Computed values

Task: estimate the G0W0 from r²SCAN result for orthorhombic lithium gallium telluride (LiGaTe2) (Pna21) (against: water).
Answer: theoretical G0W0 band gap 2.89 eV
Measurements on LiGaTe2 (I-42d) find a band gap of 2.41 eV.

Q: What does G0W0 from r²SCAN give for orthorhombic beryllium hydrogen carbonate (Be(HCO3)2) (C2221)?
A: The theoretical G0W0 band gap is 10.32 eV.

Task: estimate the G0W0 from r²SCAN result for monoclinic BaTe3O9 (P21/m).
Answer: theoretical G0W0 band gap 3.84 eV

Q: What does G0W0 from r²SCAN give for monoclinic V2Nb4CrSiO20 (P2)?
A: The theoretical G0W0 band gap is 3.18 eV.

Task: estimate the G0W0 from r²SCAN result for trigonal Ge2As2Te5 (P-3m1).
Answer: theoretical G0W0 band gap 0.44 eV

Q: What does G0W0 from r²SCAN give for trigonal H4OHgF4 (P-3m1)?
A: The theoretical G0W0 band gap is 4.83 eV.

Q: What does G0W0 from r²SCAN give for orthorhombic AcLaN2 (Pmm2)?
A: The theoretical G0W0 band gap is 1.20 eV.

Q: What does G0W0 from r²SCAN give for tetragonal Th2Ba2LiONF8 (I-4m2)?
A: The theoretical G0W0 band gap is 6.09 eV.

Q: What does G0W0 from r²SCAN give for cubic CoLiC4O4 (P-43m)?
A: The theoretical G0W0 band gap is 6.70 eV.

Q: What does G0W0 from r²SCAN give for tetragonal AlBa3HO4 (I4/mcm)?
A: The theoretical G0W0 band gap is 5.88 eV.

Task: estimate the G0W0 from r²SCAN result for PKU-5 (Al4B6O15).
Answer: theoretical G0W0 band gap 9.43 eV

Q: What does G0W0 from r²SCAN give for monoclinic TlHo2As3O12 (C2/c) (remark: 4f levels left out)?
A: The theoretical G0W0 band gap is 3.99 eV.

Task: estimate the G0W0 from r²SCAN result for CsMgScSe2S (P21/m).
Answer: theoretical G0W0 band gap 3.63 eV

Task: estimate the G0W0 from r²SCAN result for orthorhombic AlYSr4O6Cl2 (Pmma).
Answer: theoretical G0W0 band gap 6.08 eV

Task: estimate the G0W0 from r²SCAN result for Li3BiMg2O6 (Fddd).
Answer: theoretical G0W0 band gap 4.76 eV

Q: What does G0W0 from r²SCAN give for trigonal Bi2Ge2S5 (P-3m1)?
A: The theoretical G0W0 band gap is 1.01 eV.